PBEsol predicts that rutile-type zirconium dioxide has a volume of 12.9 Å³ per atom. In experiments on ZrO2 (P21/c), the volume is 11.70 Å³/atom (diffraction).

PBE predicts that gamma′-Fe4C (ε_biax = +2% in the (001) plane) has a density of 7.190 g/cm³, a mean distance to the nearest neighbour of 2.039 Å, a shortest distance from Fe to its first shell of neighbours of 1.848 Å, a longest distance from Fe to its first shell of neighbours of 2.712 Å and a strain normal to the (001) plane of -1.706 %.

CHGNet 0.3.0+D3(BJ) (machine-learned potential) gives cubic perovskite cesium cadmium fluoride a volume of 18.5 Å³ per atom.

PBEsol gives lithium osmate (R-3c, rhombohedral) (ε_biax = +1.5% in the (10-10) plane) a density of states within about 0.2 eV of the Fermi level of 0.563 states/eV per atom, an energy relative to the unstrained cell of 3.821 meV/atom and a mean in-plane stress, positive in tension of 4.179 GPa.

r2SCAN gives Ge2ZrTiO6 (Amm2, orthorhombic) (remark: doubtful) an electron effective mass of 1.81 electron masses.

SevenNet-l3i5 (machine-learned potential) gives Sr3FeWO7 (I4mm) (+5.4% shear strain between [001] and [110]) an energy relative to the unstrained cell of 6.483 meV/atom and a shear stress of 2.707 GPa.

r2SCAN predicts that Sr3Hf2ZrO9 (P4/mmm, tetragonal) (ε_biax = +3% in the (001) plane) (remark: doubtful) has a hole mass (harmonic mean over directions) of 1.328 m_e.

r2SCAN predicts that CSiO4 (Fmmm, orthorhombic) (pressure: 6 GPa) has a computed smallest direct gap of 5.143 eV.

SevenNet-l3i5 (machine-learned potential) gives stannous oxide (F-43m, cubic) (remark: doubtful: it includes the strain energy of another functional's geometry) a formation energy of -0.81 eV per atom. Experiment gives SnO (tetragonal, P4/nmm) a formation enthalpy of -286 kJ/mol.

r2SCAN predicts that BST50 (I4mm, tetragonal) (ε_biax = +1.2% in the (001) plane) has an electron effective mass of 0.65 electron masses.

PET-OMat-S (machine-learned potential) gives NbVO5 (Cm) (+1.6% biaxial strain in the (001) plane) an energy relative to the unstrained cell of 6.725 meV/atom and a mean in-plane stress, positive in tension of 4.833 GPa.

r2SCAN gives NaZnCO3F (P-6m2, hexagonal) (pressure: 4 GPa) a change in volume of -4.062 %.

PBE gives K4Li2AsP (Amm2) (+1.5% biaxial strain in the (001) plane) a lattice constant a of 6.026 Å, a lattice constant b of 10.18 Å, a lattice constant c of 7.927 Å, a density of 1.886 g/cm³, a mean distance to the nearest neighbour of 2.917 Å and a shortest distance from Li to its first shell of neighbours of 2.396 Å.

PBE gives Y2Si3As4O3 (P-421m, tetragonal) a volume of 20.2 Å³ per atom.

PBE gives RuPdSi4 (R-3m, rhombohedral) ((0001) plane strained biaxially by +1%, remaining dimensions unchanged) a density of states within about 0.4 eV of the Fermi level of 0.363 states/eV per atom, an energy relative to the unstrained cell of 2.801 meV/atom and a mean in-plane stress, positive in tension of 2.888 GPa.

PET-MAD-S 1.6 (machine-learned potential) gives Sn2SSe (Pmn21) (remark: doubtful: it includes the strain energy of another functional's geometry) a formation energy of -0.47 eV per atom.

MACE-MPA-0 (machine-learned potential) predicts that MnRh6Co (P-6m2) (-1.2% uniaxial strain along [1-100]) has a volume of 13.6 Å³ per atom.

r2SCAN gives In2PAs (F-43m) a hole mass (harmonic mean over directions) of 0.094 m_e and an energy relative to the R3m order of -0.004 meV/atom.

r2SCAN predicts that ScGaO3 (P63/mmc, hexagonal) (ε_biax = +1.2% in the (11-20) plane) has a volume of 11.1 Å³ per atom.

SevenNet-0+D3(BJ) (machine-learned potential) predicts that Ti2N2O (Cmc21) (-3% biaxial strain in the (100) plane, other dimensions held) has an energy relative to the unstrained cell of 7.624 meV/atom and a mean in-plane stress, positive in tension of -2.662 GPa.

MACE-MPA-0 (machine-learned potential) predicts that famatinite-type Ga3AlAs4 (+1% [100] uniaxial strain) has an energy relative to the unstrained cell of 0.400 meV/atom and a uniaxial stress, positive in tension of 0.540 GPa.

WC gives BiLuO3 (P3m1, trigonal) an electron effective mass of 0.38 electron masses.

PBEsol gives HfTi3N4 (Pm-3m, cubic) a lattice constant a of 4.298 Å, a density of 7.911 g/cm³ and a mean distance to the nearest neighbour of 2.149 Å.

r2SCAN gives Nb2CGe (R-3m, rhombohedral) a volume of 14.6 Å³ per atom.